Calculated properties

hexagonal perovskite cesium magnesium chloride
functional: PBE+D3
theoretical largest E_g near the Fermi energy: 5.082 eV
theoretical gap between the highest occupied and lowest unoccupied levels: 5.082 eV
measured: band gap = 8.5 eV

MoS2Te2W [P3m1]
functional: HSE06@PBE
theoretical largest E_g near the Fermi energy: 0.847 eV
theoretical gap between the highest occupied and lowest unoccupied levels: 0.847 eV

Pb2STe [R-3m], V_S^{0} center, 28-atom cell
functional: LDA
remark: doubtful
theoretical largest E_g near the Fermi energy: 0.342 eV

BaSb2O6 [P-31m], Ca substituting for Ba, 1 in 6
functional: HSE06
theoretical largest E_g near the Fermi energy: 4.434 eV
theoretical gap between the highest occupied and lowest unoccupied levels: 4.434 eV

MgN4Si2Zn [P21], V_N^{0} center (site 4 of 4), 32-atom cell
functional: GGA-PBE
theoretical largest E_g near the Fermi energy: 1.851 eV
theoretical gap between the highest occupied and lowest unoccupied levels: 0.492 eV

MgZnSiO4 [Imma], neutral Mg vacancy, 28-atom cell
functional: GGA-PBEsol
remark: doubtful: the moment doesn't fit the electron count, so bands are partly filled on this k-mesh
theoretical largest E_g near the Fermi energy: 3.231 eV
theoretical gap between the highest occupied and lowest unoccupied levels: 0.000 eV

δ-gallium selenide
functional: HSE06+D3(BJ)
theoretical largest E_g near the Fermi energy: 1.659 eV
theoretical gap between the highest occupied and lowest unoccupied levels: 1.659 eV
measured: GaSe (P63mc): band gap = 3.5 eV (film, 1 layer, 77 K, scanning tunnelling spectroscopy)

beta-silicon nitride, V_Si^{0} center, 28-atom cell
functional: r²SCANh
remark: doubtful: the moment doesn't fit the electron count, so bands are partly filled on this k-mesh
theoretical largest E_g near the Fermi energy: 4.165 eV
theoretical gap between the highest occupied and lowest unoccupied levels: 0.000 eV
total magnetization of the cell: 2.5 μB
largest local spin magnetic moment μ_spin: 0.784 μB
measured: undoped Si3N4 (amorphous): band gap = 5.0 eV (approximate value)